First-principles data

HSE12s+SOC predicts that a (001)-oriented slab of ZrLu2O5 (thickness ≈ 11 Å, indices referred to the ordered cell, Sc substituted for the outermost Lu) has a calculated smallest direct gap of 5.277 eV. HSEsol+SOC predicts that tetragonal BiSO (space group I4/mmm) has a calculated smallest direct gap of 1.389 eV and a direction-averaged hole mass m_h (harmonic mean) of 0.291 m0. HISS predicts that tetragonal WSnCdO6 (space group P42nm) has a calculated smallest direct gap of 4.471 eV. mBEEF gives the (010) surface of BaSnO3 (space group C2/c) (10.4 Å film) a calculated smallest direct gap of 1.992 eV. As measured, bulk BaSnO3 (cubic perovskite, Pm-3m) has a smallest direct gap of 3.1 eV (single crystal, optical transmission). PBEsol+D3(BJ) predicts that corundum-type In2O3 (space group R-3c) has a calculated smallest direct gap of 1.188 eV. Experimentally, In2O3 (Ia-3) has a band gap of 2.89 eV. WC gives GaAl2P2Sb (space group I-4m2) a calculated smallest direct gap of 1.052 eV. DFT (LDA) gives rhombohedral CaGeO3 (space group R-3) a calculated smallest direct gap of 4.195 eV. HSE06+D3 gives trigonal TeP2O6F2 (space group P-3) a calculated smallest direct gap of 5.138 eV.